rock-salt ZrSe [Fm-3m], no spin | DFT-r2SCAN | volume per atom 20 Å³ per atom
BiInO4 [Cmmm] | DFT-r2SCAN | E_f -1.3 eV/atom
CdZn2O3 [Cmc21] | DFT-r2SCAN | volume per atom 13 Å³ per atom
ScNi3Zn9 [C2/m, no. 12] | DFT-r2SCAN | magnetic moment 0.0 μ_B/atom
Y5ZrN6 [C2/m] | DFT-r2SCAN | mass density 6.09 g/cm3 | decomposition energy (negative if stable) -10 meV atom⁻¹ | cohesive energy 6.56 eV/atom | total DOS at the Fermi energy 0.13 per eV per atom
Sc2Se2S [C2/m, no. 12] | r2SCAN+rVV10 | mass density 4.08 g/cm3 | decomposition energy (negative if stable) 7 meV atom⁻¹ | cohesive energy 5.43 eV/atom
Nd3FeGaSe7 [P63] | DFT-r2SCAN | volume per atom 25 Å³ per atom [experimental value: volume 24.27 Å³/atom (293 K, diffraction)]
YInN2 [Pna2_1, no. 33] | HSE06 with spin-orbit coupling where it matters, over all directions | me* 0.38 m0
Ba3Cu4Sb4 [C2/m, no. 12] | DFT-r2SCAN | NH3 adsorption energy (r2SCAN) -0.78 eV | r2SCAN adsorption energy difference (H2O minus NH3) -0.204 eV
Ti5Ga4 [P6_3/mcm, no. 193] | DFT-r2SCAN | E_f -0.5 eV/atom
Sr2SF2 [P-3m1] | DD-r2SCANH with spin-orbit coupling | theoretical band-gap energy 6.0 eV
Ta5N6 [P6_3/mcm, no. 193], Hf at infinite dilution | DFT-r2SCAN | dilute heat of solution of Hf -3.65 eV | enthalpy of solution of Hf at saturation -0.64 eV | relaxation volume of the Hf solute 2.1 Å^3
BiPt2Te3 [P-3m1] | DFT-r2SCAN | volume per atom 26 Å³ per atom
forsterite (magnesium orthosilicate) [Pnma, no. 62], Li_{Mg} | r2SCAN, against HSE06's band edges | acceptor charge transition level referenced to the VBM 1.85 eV | distance of the deepest charge transition level from the closer band edge 1.85 eV | defect emission peak energy 3.46 eV | classical capture barrier height in the configuration coordinate diagram 2.15 eV
chalcopyrite-type zinc tin antimonide, (116) slab | DFT-r2SCAN | surface energy per unit area 0.6 J m⁻²
AgCuIn2Se4 [I-4] | r2SCAN+rVV10 | theoretical band-gap energy 0.1 eV [experimental value: AgCuIn2Se4 (alloy, I-42d): band gap 1.14 eV (film, optical absorption)]